At the PET-OMat-S (machine-learned potential) level, In₂PSb in R3m (at 4 GPa) shows a cell volume per atom of 29.0 Å3/atom.
According to PET-OMat-S (machine-learned potential), MgZnO₂ in P4/mmm has a cell volume per atom of 9.9 Å3/atom.
According to DFT-PBE, rock salt niobium monocarbide has a cell volume per atom of 11.2 Å3/atom. Measurements on it find a volume of 11.16 Å³/atom (diffraction).
At the PET-OMAD-S (machine-learned potential) level, Li₂VNbO₆ in R3 shows a cell volume per atom of 9.9 Å3/atom.
At the PBE+U level, MnNiSnO4 in Imma shows a cell volume per atom of 12.3 Å3/atom.
According to GFN1-xTB (tight binding), fluorite-type CoSi2 in Fm-3m (at 6 GPa) has a cell volume per atom of 13.3 Å3/atom. Experiment gives CoSi2 (Fm-3m) at ambient pressure a volume of 12.87 Å³/atom (diffraction).
According to DFT-PBE, double perovskite Cs2AgInBr6 in Fm-3m has a cell volume per atom of 35.2 Å3/atom.
According to DFT-PBE, SmNi₉In₂ in P4/mbm has a cell volume per atom of 13.8 Å3/atom.
At the rigid-ion Morse (force field) level, GeSi₃O₈ in P321 (ordered P321 structure with 12% unlike-atom pairs) shows a cell volume per atom of 17.5 Å3/atom.
According to DFT-PBE, TiTaAg₂ in P4/mmm has a cell volume per atom of 17.4 Å3/atom.
At the DFT-PBEsol level, 2H-gallium(III) phosphide ((0001) plane strained biaxially by -1.5%) shows a cell volume per atom of 19.6 Å3/atom. As measured, unstrained GaP (F-43m) has a volume of 20.24 Å³/atom (diffraction).
According to MACE-MPA-0 (machine-learned potential), LuAlHfO₅ in Amm2 (at 4 GPa) has a cell volume per atom of 12.9 Å3/atom.
At the MACE-MPA-0 (machine-learned potential) level, HfZrMo₄ in F4̄3m (at 15 GPa) shows a cell volume per atom of 17.0 Å3/atom.
According to DFT (LDA), AlCNi3 in Pm-3m (-1.5% biaxial strain in the (001) plane) has a cell volume per atom of 9.9 Å3/atom.
At the vdW-DF-cx level, AgNiAsCl in R3m ((0001) plane strained biaxially by -1.5%) shows a cell volume per atom of 17.4 Å3/atom.
According to DFT (LDA), GeGa₂Te₄ in R3m ((0001) plane strained biaxially by +1.6%) has a cell volume per atom of 26.1 Å3/atom.